Calculated properties

DFT (r2SCAN) run on antiperovskite Ca3BiN in Pm-3m finished: volume = 23 Å³/atom; vs experiment: volume = 23.36 Å³/atom (diffraction)
r2SCAN+rVV10 run on MgIn2N2 in No. 166 finished: density = 6.50 g/cm³, energy above competing phases = 0 meV/atom, cohesive energy = 3.74 eV/atom
GW (G0W0@r2SCAN) run on Ga24TiSi5O48 in No. 10, start: r²SCAN finished: calculated band gap = 5.3 eV
DFT (r2SCAN) run on Zr6Pd7Al16 in No. 225 finished: bulk modulus = 141 GPa
the study of doping limits (r2SCAN, against HSE06's band edges) run on LiMg2InTe4 in No. 121 finished: n-type doping limit below the conduction-band bottom = 0.75 eV, p-type doping limit above the valence-band top = 0.85 eV
DFT (r2SCAN) run on SrCuTe2 in No. 129 finished: volume = 30 Å³/atom
DFT (r2SCAN) run on NaLi3Nb8O22 (011) surface in No. 1 (remark: perhaps lowered by a distortion) finished: surface energy = 0.9 J/m2
r2SCAN+rVV10 run on Zr4CuO2 in No. 63 finished: elongation of the equilibrium shape = 1.01, flatness of the equilibrium shape = 1.027, share of the equilibrium shape on its main form of face = 23 %, mean surface energy of the equilibrium shape = 1.98 J/m², formation energy of a 5 nm particle = -1.503 eV per atom, sphericity of the equilibrium shape = 0.95
hybrid DFT (HSE06) run on Sr4Cu2O7 in No. 12 finished: calculated least direct gap = 2.17 eV, calculated band gap with spin-orbit coupling = 2.09 eV
r2SCAN+rVV10 run on Ba4Ge2Te5Se3 in P1 finished: bulk modulus = 29 GPa
r2SCAN+rVV10 run on AgZn2GaSe4 (110) surface in No. 121 finished: surface energy = 0.5 J/m2
the study of adsorption in HSE06 (starting from r2SCAN's structures) run on Ta2AuAl3 in P63/mmc, (20-21) surface finished: adsorption energy of COOH by HSE06 = -2.29 eV, adsorption energy of COOH less that of HCOO by HSE06 = 1.161 eV, adsorption energy of HCOO by HSE06 = -3.45 eV
DFT (r2SCAN) run on Li4Pt3Si in No. 155 finished: density = 9.39 g/cm³, energy above competing phases = -38 meV/atom, cohesive energy = 4.25 eV/atom, states at Fermi level = 0.28 per eV per atom
DFT (r2SCAN) run on SrLa2Te4 in No. 122 finished: net magnetic moment = 0.0 μB/atom
RPBE run on Pd (111) surface finished: adsorption energy of H by RPBE = -0.42 eV, adsorption energy of O by RPBE = 1.36 eV, adsorption energy of H less that of O by RPBE = -1.78 eV
DFT (r2SCAN) run on TaPdPt2 in No. 59 finished: formation energy = -0.7 eV/atom